Calculated properties

Within HSE06, ilmenite CdTiO$_{3}$ [R$\bar{3}$] is found to have a calculated smallest direct band-gap energy E$_{g}$,dir of 4.75 eV, a calculated E$_{g}$ (with SOC) of 4.66 eV, a volumetric mass density of 5.87 g cm⁻³ and an energy relative to competing phases of -20 meV per atom. Measurements on CdTiO3 (R-3) find a density of 5.8 g/cm³ (ilmenite). Measurements on CdTiO3 (R-3) find a band gap of 4.0 eV (film, 151.04 nm, UV-Vis transmission).
orthorhombic CsCu$_{5}$S$_{3}$ was studied in HSE06, where its calculated smallest direct band-gap energy E$_{g}$,dir equals 1.26 eV and its calculated E$_{g}$ (with SOC) equals 1.24 eV. Experiment gives CsCu5S3 (Pmma) a band gap of 1.41 eV (UV-vis diffuse reflectance).
Within HSE06, orthorhombic InSbSe$_{3}$ [Cmc2$_{1}$] is found to have a calculated smallest direct band-gap energy E$_{g}$,dir of 1.31 eV and a calculated E$_{g}$ (with SOC) of 0.51 eV. As measured, InSbSe3 (Pnma) has a band gap of 0.92 eV (optical measurement). As measured, InSbSe3 (α, orthorhombic) has a band gap of 1.1 eV.
monoclinic Ag$_{2}$CdSnS$_{4}$ [Pm] was studied in HSE06, where its calculated smallest direct band-gap energy E$_{g}$,dir equals 0.42 eV.
monoclinic Sb$_{4}$Te$_{3}$Se$_{3}$ [Cm] was studied in HSE06, where its calculated smallest direct band-gap energy E$_{g}$,dir equals 0.31 eV and its calculated E$_{g}$ (with SOC) equals 0.00 eV. Experimentally, Sb2Se1.5Te1.5 (alloy) has an optical gap of 0.09 eV (optical properties).
Within HSE06, rhombohedral IrF$_{3}$ [R$\bar{3}$c] is found to have a calculated smallest direct band-gap energy E$_{g}$,dir of 3.44 eV and a calculated E$_{g}$ (with SOC) of 3.18 eV.
monoclinic Ba$_{2}$YCoO$_{5}$ [P2$_{1}$/c] was studied in HSE06, where its calculated smallest direct band-gap energy E$_{g}$,dir equals 3.35 eV.
BiGaS3 [Ama2] was studied in HSE06, where its calculated smallest direct band-gap energy E$_{g}$,dir equals 2.51 eV.
rhombohedral ZnNiPt$_{2}$O$_{6}$ [R3] was studied in r2SCAN, where its calculated smallest direct band-gap energy E$_{g}$,dir equals 2.08 eV.
Within HSE06, BaSrCaWO6 [Pc] is found to have a calculated smallest direct band-gap energy E$_{g}$,dir of 4.54 eV.
Within HSE06, Sc2MoO6 [P321] is found to have a calculated smallest direct band-gap energy E$_{g}$,dir of 3.78 eV.
Within HSE06, hexagonal elpasolite Cs$_{2}$NaAlF$_{6}$ [R$\bar{3}$m] is found to have a calculated smallest direct band-gap energy E$_{g}$,dir of 9.23 eV.